Calculated properties

Al₂IrLi in Fm-3m by DFT (r2SCAN) -> cell volume per atom 13.5 Å3/atom [lab value: volume = 13.54 Å³/atom (diffraction)]
Pd₉TiLa₂ in P4/mmm, (001) facet by RPA, on RPBE's structures -> adsorption energy of OH in the random phase approximation -1.49 eV
Bi₃SbTe₆ in R-3m, Cuᵢ by the study of a defect (r2SCAN+rVV10, against HSE06's band edges) -> mid-gap defect formation energy in the most favourable chemical-potential limit 0.53 eV, midgap interstitial formation energy E_form relative to the elemental phase 0.53 eV
Na₅CsTe₃ in Cmcm by r2SCAN+rVV10 -> ΔH_f -1.12 eV per atom
ScAgGe in P-62m, (10-10) surface by DFT (r2SCAN) -> surface energy σ 1.47 J/m^2
roterbärite (PdCuBiSe₃), neutral V_{Se} by DFT (r2SCAN) -> vacancy-induced change in total magnetic moment 0.00 μB
ScInTe2 in R-3m by DFT (r2SCAN) -> modulus of rigidity 23 GPa, E-modulus 56 GPa
α-WB in I4₁/amd, (110) facet by DFT (r2SCAN) -> electron work function 4.72 eV
GaNi₉Sr₂ in Cmmm, double counting: fixed, kelvin: 600 by r2SCAN+DMFT at 600 K with a fixed double counting -> minimum of the magnetic-ion character at the VBM and at the CBM (DMFT, 0 if gapless or if the gap is set by a wide band) 0.00 %
rocksalt PbTe by r2SCAN+rVV10 -> cell volume per atom 34.2 Å3/atom [lab value: volume = 33.61 Å³/atom (298 K, diffraction)]
ScY₂N₃ in P-3m1 by DFT (r2SCAN) -> ΔH_f -1.98 eV per atom
SnZn₂GeN₄ in Pmn2₁ by hybrid DFT (HSE06) -> calculated smallest direct gap 1.94 eV, calculated energy gap including spin-orbit interaction 1.94 eV